| formula | space group | case | theory | calculated electronic band gap [eV] | measured |
|---|---|---|---|---|---|
| HfTaN | Cmmm | on the lattice of HfZrN | HISS | 0.0 | - |
| pseudobrookite-type MgO$_{5}$Ti$_{2}$ | - | - | HSE06 | 4.5 | band gap = 3.6 eV (298 K) |
| chalcopyrite As$_{2}$BeSi | - | - | HSE06 | 1.7 | - |
| trigonal calcium cobalt oxide (CaCo$_{2}$O$_{6}$) | P$\bar{3}$1m | +0.75% strain applied along the [11$\bar{2}$0] axis | GGA-PBEsol | 0.0 | - |
| monoclinic Ag$_{2}$B$_{2}$S$_{2}$SeTe | C2 | +3.6% biaxial strain parallel to (001) | HSE06 | 2.1 | - |
| tetragonal BiFFr$_{2}$H$_{5}$Rb | I4mm | - | HSE12 | 3.2 | - |
| orthorhombic cesium gold cadmium selenide (CsAuCdSe$_{2}$) | Cmme | -1.5% biaxial strain parallel to (001) | HSE06 | 2.6 | - |
| Ag3AuTe2 | R32, rhombohedral | - | LDA | 0.8 | Ag3AuTe2 (cubic petzite, I4132): band gap = 0.58 eV (powder, 300 K, UV-Vis-NIR diffuse reflectance) |
| Ga3PAsSb | Cm | on the lattice of Al3PAsSb | GGA-PBEsol | 0.2 | - |
| BiSeI | C2/m | on the lattice of BiSI | r²SCAN+D4 | 1.4 | unstrained BiSeI (SbSI type, Pnma): band gap = 1.32 eV |
| rhombohedral magnesium cadmium zinc oxide (MgCdZn$_{2}$O$_{4}$) | R3m | - | DSH+SOC | 3.0 | - |
| Ag2In3 | P-3m1 | - | HSE06 | 0.0 | - |